Simulation summary

orthorhombic In₃Sb (Pmm2) | DFT (LDA) | density of states within about 0.2 eV of the Fermi level: 0.462 states/eV per atom | mean Fermi velocity: 7.734 10⁵ m/s
monoclinic SiO₂ (C2) | Tersoff (force field) | volume: 18.6 Å³ per atom; vs observed: SiO2 (P3121): volume 12.58 Å³/atom (diffraction)
trigonal TiPtSe₄ (P3̄m1), +1% (0001) biaxial strain | rev-vdW-DF2 | strain normal to the (0001) plane: -1.028 %
trigonal GaAlBAs₃ (P3m1) | DFT (LDA) | transverse speed of sound in a polycrystal: 3.303 km/s | elastic Debye temperature: 407.1 K
CdCl2 (R-3m), -1% biaxial strain in the (0001) plane | r2SCAN+D3(BJ) | calculated smallest direct gap: 4.297 eV; vs observed: unstrained CdCl2 (R-3m): band gap 6.4 eV (single crystal, near-normal-incidence reflectance)
hexagonal WSi (P6̄m2) | DFT-PBE | lowest optical phonon at the zone centre (negative if imaginary): 325.8 cm⁻¹
FeNiO2 (C2/m) | DFT-r2SCAN (remark: doubtful) | density of states within about 0.4 eV of the Fermi level: 0.521 states/eV per atom
monoclinic BiSbS₃ (Cm) | DFT (LDA) | calculated band gap: 0.45 eV
Cu4Cl3Br (P3m1), +2.4% uniaxial strain along [1-100] | DFT-PBEsol | energy relative to the unstrained cell: 0.930 meV/atom
monoclinic TaPtTe₄ (P2/m) | DFT-r2SCAN | calculated band gap: 0.00 eV
rhombohedral ordered HfS₁.₇₅Se₀.₂₅ (R3m) | PET-MAD-S 1.6 (machine-learned potential) | shear modulus (Hill average): 30.11 GPa | Young's modulus (Hill average): 74.31 GPa | elastic constant C11: 89.14 GPa | elastic constant C12: 26.34 GPa | elastic constant C13: 22.34 GPa | elastic constant C33: 99.15 GPa
tetragonal AgHgO (P4/mmm) | revPBE | calculated band gap: 0.00 eV
hexagonal ScBN₂ (P6̄m2) | rev-vdW-DF2 | volume: 14.1 Å³ per atom
xanthoconite Ag₃AsS₃, -3% uniaxial deformation along [001], cell otherwise fixed | DFT (LDA) | calculated smallest direct gap: 1.203 eV; vs observed: unstrained Ag3AsS3 (R3c): smallest direct gap 2.17 eV (optical absorption)
rhombohedral ordered Cd₀.₅Zn₀.₅S (R3m), -1.5% (101̄0) biaxial strain | DFT-PBEsol (remark: without LO-TO splitting) | highest zone-center phonon: 333 cm⁻¹
TaNb4P5 (C2/m) | DFT-PBEsol | mean distance from the P site to its 6 nearest neighbours: 2.529 Å
HfTi7Si7Ge (Pm) | PET-OMat-S (machine-learned potential) (remark: without LO-TO splitting) | highest zone-center phonon: 437 cm⁻¹
tetragonal ordered AgI₀.₅Br₀.₅ (P4/nmm) | PBE+D3 (remark: without LO-TO splitting) | highest zone-center phonon: 136 cm⁻¹
orthorhombic SnSi₃CGe₃ (Pmm2) | PET-OMAD-S (machine-learned potential) | lowest optical phonon at the zone centre (negative if imaginary): 62.38 cm⁻¹
hexagonal AgCl (P6₃mc) | GFN1-xTB (tight binding) | volume: 27.7 Å³ per atom; vs observed: AgCl (Fm-3m): volume 21.33 Å³/atom (diffraction)
orthorhombic InAlPAs (Pmm2), under +4.5% shear between [100] and [001] | DFT-PBEsol (remark: without LO-TO splitting) | highest zone-center phonon: 402 cm⁻¹
tetragonal LaHgAl₃ (I4mm) | DFT-PBE (remark: doubtful) | density of states within about 0.2 eV of the Fermi level: 0.395 states/eV per atom
TiGeSi (F222) | DFT-r2SCAN (remark: doubtful: it includes the strain energy of another functional's geometry) | formation energy: -0.43 eV per atom
Mn3InC (Pm-3m) | revPBE | density of states within about 0.2 eV of the Fermi level: 1.057 states/eV per atom | spin polarisation near the Fermi level: -54.42 % | largest spin moment on one atom: 2.168 μB